Benchmark for orthorhombic NbO(PO4)

Volume
- calculated, PET-OMat-S+D3(BJ) (machine-learned potential): 15 Å³/atom
- calculated, r2SCAN: 14.62 Å³/atom
- calculated, PBEsol: 14.63 Å³/atom
- calculated, MACE-MPA-0+D3(BJ) (machine-learned potential): 15.08 Å³/atom
- measured: 14.25 Å³/atom (diffraction)